DFT results

crystal & symmetry & case & functional & mean atomic volume [Å³/atom] & lab value \\
\hline
Mn3W5 & P4/mmm & - & PET-OMat-S (machine-learned potential) & 14 & - \\
Ag2Mg3P2S & P4/mmm & under 16 GPa pressure & GGA-PBEsol & 15 & - \\
Ga2Cu2Sr & P4/nmm & - & HSE & 19 & - \\
AlNi4U & F-43m & under biaxial strain of +2% in the (001) plane & GGA-PBEsol & 13 & - \\
NiCo5Ir & Cmmm & under biaxial strain of +2% in the (100) plane & GGA-PBEsol & 11 & - \\
MgNi8 & I4/mmm & - & MACE-MPA-0 (machine-learned potential) & 11 & - \\
Nb6Si2BC & C2/m & - & GGA-PBEsol & 14 & - \\
OsHBr2Cl4 & C2/m & - & HSE06+D3 & 27 & - \\
In2B4PSb5 & Cm & - & GGA-PBEsol & 21 & - \\
C2H4P4 & Cc & under 3 GPa pressure & rVV10 & 13 & - \\
Al6RhAgW4 & P-3m1 & - & PET-OMat-S (machine-learned potential) & 15 & - \\
PtFe6Ni7 & P4/mmm & at 6 GPa & r²SCAN & 11 & - \\
elemental fluorine & Cmce & - & rVV10 & 14 & - \\
Al4Ni2PtTa & R3m & - & r²SCAN & 14 & - \\
Mo3TiN4 & P2/m & under biaxial strain of +4.5% in the (001) plane & GGA-PBEsol & 10 & - \\
CdHgMgS3 & P3m1 & - & WC & 24 & - \\
C3H12AlN & R3m & under 3 GPa pressure & rVV10 & 8 & - \\
RhNiAgIn3 & Amm2 & -1% biaxial strain in the (001) plane & GGA-PBEsol & 17 & - \\
ordered Mg0.25Cd0.75O & Cmmm & P2/m ordered phase & r2SCAN+D4 & 12 & - \\
calcium scandium oxide & Pnma & - & r²SCAN & 12 & volume = 12.20 Å³/atom (diffraction) \\
HfAl2BaO6 & P4/mmm & - & GGA-PBEsol & 10 & - \\
atokite (SnPd3) & - & under biaxial strain of -1% in the (001) plane & TM & 16 & unstrained SnPd3 (Pm-3m): volume = 15.61 Å³/atom (diffraction) \\
AgSr5 & P4/mmm & under biaxial strain of -2% in the (100) plane & DFT-LDA & 38 & - \\
Ga8N3As4Sb & P3m1 & - & MACE-MPA-0 (machine-learned potential) & 20 & - \\
Ni9Hf2Mg & P4/mmm & under biaxial strain of +2.4% in the (001) plane & GGA-PBEsol & 12 & - \\
In2Ge2S7 & Fd-3m & under 2 GPa pressure & PET-OMAD-S (machine-learned potential) & 20 & - \\
GaCu2AgTe4 & I-42m & under biaxial strain of +2% in the (001) plane & MACE-MPA-0 (machine-learned potential) & 29 & - \\
K2NiF4-type Ca2GeO4 & I4/mmm & - & rigid-ion Morse (force field) & 12 & Ca2GeO4 (Pnma): volume = 14.46 Å³/atom (295 K, diffraction) \\
FeTi2S4 & Fd-3m & - & GGA-PBEsol & 17 & - \\
Hg2CdTe3 & P-3m1 & - & MACE-MPA-0 (machine-learned potential) & 29 & - \\
TaLa2MgO6 & R-3 & - & r²SCAN & 13 & - \\
Zr2RuGe2 & P4/mbm & -1% uniaxial strain along [110] & HSE & 17 & - \\